compound  symmetry  functional  volume [Å³/atom]  experiment
orthorhombic Ca-Pd-Au compound Ca$_8$Pd$_2$Au$_3$  Cmmm  r2SCAN meta-GGA  27.7  -
orthorhombic ordered Mn$_3$Ge$_{0.5}$Si$_{0.5}$  Amm2  r2SCAN meta-GGA  13.1  -
strontium vanadate chlorapatite (Sr$_5$V$_3$O$_{12}$Cl)  -  r2SCAN meta-GGA  15.7  volume 15.70 Å³/atom (diffraction)
tetragonal ordered CaPd$_2$Ga$_{0.5}$Al$_{1.5}$  P$\bar{4}$m2  r2SCAN meta-GGA  18.9  -
Mg2RhAl3  R-3m  r2SCAN meta-GGA  16.6  -
C19H14N2  P-1  r2SCAN+rVV10  9.5  -
hexagonal Hf$_6$Sn$_2$Ge (hafnium tin germanide)  P$\bar{6}$2m  r2SCAN meta-GGA  21.1  -
tetragonal KYCu$_2$O$_4$ (potassium yttrium copper oxide)  P4/mmm  r2SCAN+U  13.0  -
tetragonal Nb-Pd-Zn compound NbPd$_{14}$Zn  P4/mmm  r2SCAN meta-GGA  14.9  -
trigonal Ca$_2$Ir$_{12}$P$_7$ (calcium iridium phosphide)  P$\bar{3}$  r2SCAN meta-GGA  14.7  -
monoclinic RbTlAgF$_6$ (rubidium thallium silver fluoride)  C2  r2SCAN meta-GGA  19.9  -
perovskite-type YRh3B  Pm-3m  r2SCAN meta-GGA  14.6  volume 14.44 Å³/atom (diffraction)